Calculated properties

formula & space group & case & functional & remark & result & lab value \\
\hline
Sc3BIn & R-3m & - & PW91 & doubtful & DOS within ~0.4 eV of EF 0.830 states/eV per atom & - \\
B2SbAs & P-4m2 & - & HSE03 & doubtful: it includes the strain energy of another functional's geometry & BAs–BSb mixing energy (F-43m endmembers as reference) 64.72 meV atom⁻¹ & - \\
ordered Ba0.5Sr0.5F2 & R-3m & - & DFT-PBE & - & formation energy per atom -3.87 eV/atom & - \\
alpha-quartz GeO2 & - & - & DFT (r2SCAN) & - & mean atomic volume 13.7 Å3/atom & volume = 13.53 Å³/atom (diffraction) \\
WSiC2 & R3m & B substituting for Si, 1 out of 7 & DFT (r2SCAN) & - & DOS within ~0.4 eV of EF 0.313 states/eV per atom & - \\
m-ZrO2(010) surface & - & 10.5 Å thick & PBE0@PBE & - & calculated min. direct gap 4.239 eV & bulk ZrO2 (monoclinic, P21/c): smallest direct gap = 5.3 eV (electron energy loss spectroscopy) \\
RuIrO4 & Cmmm & - & DFT-PBEsol & - & DOS within ~0.4 eV of EF 0.493 states/eV per atom & - \\
Zr3CN2 & P-3m1 & neutral Zr-site vacancy (next to 6 N), 24-atom simulation cell, with respect to the elemental phases & DFT-PBEsol & - & formation energy E_f 4.25 eV & - \\
InN(10-10) surface & - & 9.2 Å thick & DFT-PBEsol & - & mean nearest-neighbour distance 2.089 Å; film thickness measured between the outermost atomic centers 7.158 Å; shortest interatomic distance d_min 2.035 Å & - \\
Hf5C2N3(110) surface & I4/mmm & 4.5 Å thick & PET-MAD-S 1.6 (machine-learned potential) & - & surface energy σ 1.78 J/m² & - \\
ordered InTe0.5Se0.5 & P63mc & - & r2SCAN+D3(BJ) & - & harmonic average of the effective mass of holes over crystal directions 0.184 m_0 & - \\
MgSnO2 & P21/m & - & DFT-PBEsol & - & cell length a 4.979 Å; unit-cell edge length b 3.517 Å; unit cell dimension c 7.456 Å; density ρ 4.571 g/cm3; mean nearest-neighbour distance 2.035 Å; interaxial angle β in the conventional cell 103.1 deg & - \\